Calculated properties

Formula & Space group & Functional & Result & lab value \\
\hline
brannerite (UTi2O6) & - & r2SCAN+U & hole mass (at 30° from the normal to the ab plane) 10 m_e; hole mass (along b) 10 m_e; hole mass (at 30° from a) 21 m_e & - \\
La3Y5O12 & P1, #1 & DFT (r2SCAN) & electrons per atom (filled shells, La 5d) 1.2; band centre from the valence band top (filled shells, La 5d) -1.87 eV; electrons per atom (filled shells, La 4f) 0.2; band centre from the valence band top (filled shells, La 4f) -0.97 eV; electrons per atom (filled shells, Y 4d) 1.2; band centre from the valence band top (filled shells, Y 4d) -1.85 eV & - \\
Ni3IrPt4 & I4/mmm, #139 & DFT (r2SCAN) & net moment 0.48 μB/atom & - \\
Sr2FeTcO6 & I4/m, #87 & r2SCAN+U & magnetisation 0.29 T; spin polarisation at Fermi level -100 % & - \\
ScCo2Ni4 & I4/mmm, #139 & DFT (r2SCAN) & field gradient Vzz (Sc) 0.17 ×10²¹ V/m²; field gradient's asymmetry (Sc) 0.00; quadrupole coupling size (Sc) 0.894 MHz; highest NQR line (Sc) 0.192 MHz; field gradient Vzz (Co) -3.55 ×10²¹ V/m²; field gradient's asymmetry (Co) 0.00 & - \\
La4FeIn & Immm & DFT (r2SCAN) & largest spin moment within a sphere 2.22 μB & - \\
Zn2Cr3O8 & P-1, #2 & r2SCAN+U & nearest neighbours (Cr–O) 1.80 Å; nearest neighbours (Zn–O) 1.93 Å & - \\
C20H25NO5 & P1, #1 & r2SCAN+rVV10 & mean Bader basin volume (C) 8.1 Å³; mean Bader basin volume (H) 6.7 Å³; mean Bader basin volume (O) 13.8 Å³; mean Bader basin volume (N) 11.4 Å³ & - \\
LaYBr6 & C2/m, #12 & r2SCAN+rVV10 & nearest neighbours (Y–Br) 2.78 Å; nearest neighbours (La–Br) 2.92 Å & - \\
La3Pt3Sb4 & I-43d & r2SCAN+rVV10 & volume 25.0 Å³/atom & - \\
Sc6SiSe5 & C2/m, #12 & DFT (r2SCAN) & wavelength (dip in reflectance) 630 nm; reflectance (dip in reflectance) 21 % & - \\
CrPd6Ag & P4/mmm, #123 & DFT (r2SCAN) & energy of formation -0.10 eV/atom & - \\
C16H22Br2N2 & P-1, #2 & r2SCAN+rVV10 & energy of formation -0.12 eV/atom & - \\
Sc3Ni & Immm, #71 & DFT (r2SCAN) & plasma frequency 4.06 eV; rms Fermi velocity 3.44 ×10⁵ m/s; resistivity times mean free path 11.0 ×10⁻¹⁶ Ω m²; lowest plasma frequency 3.77 eV; highest plasma frequency 4.54 eV; resistivity times mean free path along best axis 9.64 ×10⁻¹⁶ Ω m² & - \\
Heusler Co2NbAl & Fm-3m & DFT (r2SCAN) & net moment 0.50 μB/atom & saturation moment per atom = 0.3375 μB \\
CoPd2F9 & C2 & r2SCAN+U & energy above hull 67 meV/atom; density 4.90 g/cm³ & - \\